Computed values

* FeCoNi (space group Pmm2), 1:1 superlattice: PET-OMat-S (machine-learned potential) bulk modulus K 125 GPa; vs expt.: FeCoNi (alloy, Fm-3m): bulk modulus = 177 GPa (from single-crystal sound velocities)
* Ir₂Au₃ (space group Immm): MACE-MPA-0 (machine-learned potential) bulk modulus K 185 GPa
* MgZnSn₂O₆ (space group Pm), 1:1 superlattice: SevenNet-0+D3(BJ) (machine-learned potential) bulk modulus K 156 GPa
* HfZrSn2O8 (space group P-1), 1 + 1 superlattice: SevenNet-0 (machine-learned potential) bulk modulus K 179 GPa
* Mg₂ZnCdO₄ (space group P4̄m2), 1:1 superlattice: MACE-MPA-0 (machine-learned potential) bulk modulus K 105 GPa
* CdHgZn2Se2Te2 (space group Pc), 2 + 2 superlattice: PET-OMat-S (machine-learned potential) bulk modulus K 42 GPa
* In₂Al₂SSe₃ (space group P3m1): PET-OMat-S+D3(BJ) (machine-learned potential) bulk modulus K 33 GPa
* AgPtCuAl (space group P4/mmm), 1:1 superlattice: PET-OMAD-S (machine-learned potential) bulk modulus K 146 GPa
* MoTeSe (space group R3m): DFT-LDA bulk modulus K 50 GPa
* ZrTiSe₄ (space group P3̄m1): DFT-LDA bulk modulus K 40 GPa
* MnAlSi (space group P4/nmm): SevenNet-0 (machine-learned potential) bulk modulus K 133 GPa
* Si₆GeCSn₄ (space group P4̄m2), 1:1 superlattice: PET-OMAD-S (machine-learned potential) bulk modulus K 71 GPa
* TaNbN2 (space group Imm2), 1 + 1 superlattice: MACE-MPA-0 (machine-learned potential) bulk modulus K 337 GPa
* LiGaSeS (space group P2/m), 1:1 superlattice: PET-OMAD-S+D3(BJ) (machine-learned potential) bulk modulus K 61 GPa
* CsRbSn₂Br₆ (space group P4/mmm), 1:1 superlattice: DFT (PBE) bulk modulus K 19 GPa
* gallium monoarsenide: DFT-LDA bulk modulus K 76 GPa; vs expt.: bulk modulus = 75 GPa (cubic)